Computed values

Q: What does r2SCAN give for Fe(Al) in In2AlGaP2As2 (space group Fmm2) (1/4 substitution)?
A: The net μ_spin per cell is 5 μB and the highest spin moment of any atom is 3.502 μB.

Task: estimate the B3LYP result for neutral Li(i) in rutile MnF2 (24 atoms/cell) (remark: doubtful).
Answer: net μ_spin per cell 0.000 μB and highest spin moment of any atom 4.547 μB

Task: estimate the PBE result for BaPb2Ti3O9 (space group P3m1).
Answer: mass density 7.088 g/cm3, mean nearest-neighbour distance 2.022 Å, lattice parameter along the a axis 5.675 Å, lattice parameter c 7.049 Å, average distance between Ba and its 12 nearest neighbours 2.862 Å and average distance between Pb and its 12 nearest neighbours 2.865 Å

Q: What does SevenNet-0 (machine-learned potential) give for beta-Ga2O3 (space group C2/m)?
A: The mean atomic volume is 11.0 Å³ per atom.
Measurements on it find a volume of 10.44 Å³/atom (273 K, diffraction).

Task: estimate the AM05 result for WFeGa2Ge2 (space group P-4m2).
Answer: DOS near EF (about ±0.4 eV) 0.649 states/eV per atom, spin polarization near EF -22.88 % and highest spin moment of any atom 1.712 μB

Task: estimate the r2SCAN result for the (010) surface of In2AlP3 (space group Cc) (10.5 Å film).
Answer: mean nearest-neighbour distance 2.405 Å, film thickness (nucleus to nucleus) 8.938 Å and smallest interatomic separation 2.266 Å

Q: What does r2SCAN give for neutral Li(i) in inverse perovskite LiBaF3 (40 atoms/cell)?
A: The maximum host-atom displacement is 0.580 Å.

Q: What does PBEsol give for LaLuCO (space group R3m)?
A: The mean atomic volume is 16.0 Å³ per atom.